Pd7Sn in Fm-3m, #225
functional: DFT-HSE06
enthalpy of formation: -0.38 eV per atom

Cs2Al2Sb2S in C2/m, #12
functional: DFT-r2SCAN
electron effective mass: 0.29 mₑ

Ti3Zn2Ga in Cmmm, #65
functional: MACE-MPA-0 (machine-learned potential)
VRH shear modulus G: 60.77 GPa
E_Hill: 156.3 GPa
Voigt-Reuss-Hill Poisson ratio ν_VRH: 0.286
longitudinal acoustic velocity (polycrystalline average): 5.768 km/s
isotropic aggregate VS: 3.157 km/s
Debye characteristic temperature from elastic data: 419.3 K

CuSn2 in Fm-3m, #225
functional: DFT-HSE06
enthalpy of formation: 0.06 eV per atom

1T-SnS2, -3% axial strain in the [1-100] direction
functional: rev-vdW-DF2
remark: without LO-TO splitting
maximum zone-center phonon frequency (no LO-TO splitting): 336 cm⁻¹
observed: unstrained SnS2 (P-3m1): highest zone-centre phonon = 339 cm⁻¹ (single crystal, room-temperature far-infrared reflectivity)

AgBa2ReO6 in Fm-3m
functional: MACE-MPA-0+D3(BJ) (machine-learned potential)
VRH shear modulus G: 25.96 GPa
E_Hill: 71.70 GPa
C11: 143.3 GPa
C12: 78.72 GPa
C44: 22.43 GPa
Voigt-Reuss-Hill Poisson ratio ν_VRH: 0.381

ZrS3 in P21/m, #11, (001) biaxial strain, ε = -2.4%
functional: r2SCAN+D3(BJ)
cell volume per atom: 20.1 A^3/atom

Mg2Zn3Se5 in I-4m2, #119
functional: DFT-PBEsol
incompressibility: 57 GPa

Ag3CuNi2Sn2 in Amm2, #38
functional: DFT-r2SCAN
cell volume per atom: 15.9 A^3/atom

HfNb2Te6 in P-31m
functional: rVV10
enthalpy of formation: -0.47 eV per atom

CdAl2Te2Se2 in C2, #5
functional: DFT-PBEsol
enthalpy of formation: -0.58 eV per atom

Ru5Si in Cmmm
functional: DFT-r2SCAN
lowest ω_opt(Γ) (< 0 if imaginary): 65.02 cm⁻¹

Cs2OsO2Cl4 in C2/m, #12
functional: r2SCAN+D3(BJ)-ATM
enthalpy of formation: -1.56 eV per atom

In5GaP6 in P3m1, #156
functional: B3PW91
calculated bandgap: 1.62 eV

NaAlSnTeSe3 in P1, at 2 GPa
functional: DFT-HSE06
calculated bandgap: 2.66 eV

BaAgI3 in C2/m, #12
functional: DFT-HSE06
calculated bandgap: 3.75 eV

MnSiO3 in R-3, #148, (0001) biaxial strain, ε = +1.6%
functional: OFR2
net spin moment: 0.00 μ_B/atom

Gd3RbNa2S6 in C2/m, #12
functional: B3PW91
net spin moment: 1.75 μ_B/atom

Lu2O2Te in P-3m1, #164, (10-10) biaxial strain, ε = -1%
functional: DFT-r2SCAN
strain energy per atom: 2.477 meV per atom
average in-plane stress (tensile positive): -2.257 GPa

LiLuC in F-43m, #216
functional: DFT-PBEsol
electron effective mass: 0.76 mₑ

GaAlAsSb in Pmm2, #25, (001) biaxial strain, ε∥ = -1.5%, ε⊥ = 0
functional: DFT-r2SCAN
⟨dNN⟩: 2.503 Å
minimum first-shell coordination distance d_min of Ga: 2.481 Å
maximum first-shell Ga–neighbour separation r_max: 2.596 Å

Sc2YAl2N5 in R-3m, #166
functional: DFT-PBEsol
lowest ω_opt(Γ) (< 0 if imaginary): 96.48 cm⁻¹
average ε∞: 8.960
lattice contribution to the thermal conductivity normal to the c axis at 300 K: 10.69 W m⁻¹ K⁻¹
zero-frequency electronic refractive index (directional average): 2.993

HgZn2CdTe4 in Pm, #6
functional: DFT-HSE06
cell volume per atom: 32.0 A^3/atom

Mg2Zn3S5 in I4/mmm, #139
functional: MACE-MPA-0 (machine-learned potential)
cell volume per atom: 17.0 A^3/atom

LaInF6 in Fm-3m
functional: DFT-PBEsol
Voigt-Reuss-Hill Poisson ratio ν_VRH: 0.344

Sc2ZrAlN in P4/mmm, #123
functional: DFT-HSE06
DOS within ~0.2 eV of EF: 0.412 states/eV per atom

HfSiGe2O8 in Pmmm, #47
functional: r2SCAN+rVV10
electron effective mass: 0.39 mₑ

K3In2I5 in C2/m, #12
functional: DFT-HSE06
enthalpy of formation: -1.24 eV per atom

VPdNi2Ge2 in P4mm, at 10 GPa
functional: HISS
cell volume per atom: 12.5 A^3/atom

SbSO in I4/mmm, -2% uniaxial strain along [110]
functional: AM05
DOS within ~0.2 eV of EF: 0.094 states/eV per atom
strain energy per atom: 3.945 meV per atom
applied uniaxial stress (σ > 0 for tension): -3.914 GPa

RbMgH2F in P4/mmm
functional: DD-RSH-CAM
calculated bandgap: 5.52 eV

MgHgZn2Te3Se in Cm, #8
functional: DFT-r2SCAN
electron effective mass: 0.12 mₑ